- VPt3(111) in Pm-3m, cubic, 6.7 Å film: BLYP (remark: doubtful) electron work function 4.7 eV
- Sb4Se3S3 in P2/m, sheet, 2 layers: optB88-vdW electron affinity χ 5.3 eV
- AuBr in P42/ncm, Pt substituting for Au, 25% Pt: PBE theoretical largest energy gap near the Fermi level 0.225 eV, theoretical energy gap between occupied and unoccupied states 0.000 eV
- wurtzite GaAs in P63mc, hexagonal: LDA unit-cell edge length a 3.946 Å, lattice parameter c 6.510 Å [measured: a = 3.989, c = 6.564 Å (powder)]